DFT results

crystal, symmetry, system, expt., method, remark, highest phonon wavenumber at q = 0 (without LO–TO splitting) [cm⁻¹]
intermetallic ScAlRh2, Fm-3m, -, -, PBEsol, without LO-TO splitting, 301
CoPtSi (cobalt platinum silicide), F-43m, -, -, PBEsol, without LO-TO splitting, 391
α-VBiPbO5, -, -, -, PBEsol, without LO-TO splitting, 855
HfMn2O6 (hafnium manganese oxide), P-31m, -, -, SevenNet-0 (machine-learned potential), not the ground state; without LO-TO splitting, 678
TeSe2, C2/m, +2% uniaxial strain along [001], -, optPBE-vdW, without LO-TO splitting, 185
intermetallic HfZr4Ag, P4/mmm, -, -, PBEsol, without LO-TO splitting, 185
aluminum monophosphide, P4_2/mnm, +3% biaxial strain in the (100) plane, -, LDA, without LO-TO splitting, 442
ZnSr2O2I2, C2/m, -, -, r²SCAN, without LO-TO splitting, 659
CsMg2Cd2P3 (cesium magnesium cadmium phosphide), P4mm, -, -, r²SCAN, without LO-TO splitting, 355
stannite InMn2CuSe4, -, -2.25% biaxial strain in the (001) plane, -, HSE06, without LO-TO splitting, 230
BiBaO2Br, I4mm, -, -, r²SCAN, without LO-TO splitting, 418
AlRhF6, R-3, -1.5% uniaxial strain along [1-100], -, r²SCAN, without LO-TO splitting, 658
intermetallic BaLaCd2Sn2, P-3m1, -, -, PBEsol, without LO-TO splitting, 157
HgBeZnTe3 (mercury beryllium zinc telluride), P3m1, -, -, PBEsol, without LO-TO splitting, 465
Ga2AlAs2Sb, P3m1, -, -, PBEsol, without LO-TO splitting, 361
ordered Ba0.5Ca0.5Se, P6_3/mmc, on the lattice of BaCaS2, -, r²SCAN, without LO-TO splitting, 274
RbMgBi, P4/nmm, -, -, PBEsol, without LO-TO splitting, 242
intermetallic Zr2MgIn, Cmmm, -, -, PET-OMAD-S (machine-learned potential), without LO-TO splitting, 274
intermetallic CoRuAu2, I-4m2, on the lattice of RuRhAu2, -, PBEsol, without LO-TO splitting, 176
NaBeN (sodium beryllium nitride), Cmce, -, -, PBEsol, without LO-TO splitting, 999
intermetallic AuZn2Al, I-4m2, -, -, HSE06, without LO-TO splitting, 218
Ga4SiO8, C2/m, "+4.5% biaxial strain in the (001) plane, other dimensions held", -, r²SCAN, without LO-TO splitting, 809
Au2BaSiTe3Se, P1, "+1.6% uniaxial strain along [100], other dimensions held", -, PBEsol, without LO-TO splitting, 372
TiMoSi2C4, P3m1, at 4 GPa, -, HSE06, without LO-TO splitting, 815
lead monosulfide, P2_1/m, at 1.5 GPa, "PbS (Fm-3m) at ambient pressure: highest zone-centre phonon 65.04 cm⁻¹ (300 K, zone-centre TO phonon)", LDA, without LO-TO splitting, 262
Bi3SbS4Br4, P1, -1.2% biaxial strain in the (100) plane, -, SevenNet-0+D3(BJ) (machine-learned potential), without LO-TO splitting, 298
CdAg2GeS4, I-4, -, -, PBEsol, without LO-TO splitting, 357
ordered In0.5Al0.5Sb, P3m1, -, -, PBEsol, without LO-TO splitting, 305
Sb2Se2Te, R3m, +2.4% uniaxial strain along [1-100], -, r²SCAN+D3(BJ), without LO-TO splitting, 192
intermetallic LaPdPt4, Cmmm, -, -, PBEsol, without LO-TO splitting, 251
ordered In0.625Al0.375P, R3m, -, -, r²SCAN, without LO-TO splitting, 463
RbTaO3, Cmmm, -, -, PBEsol, without LO-TO splitting, 768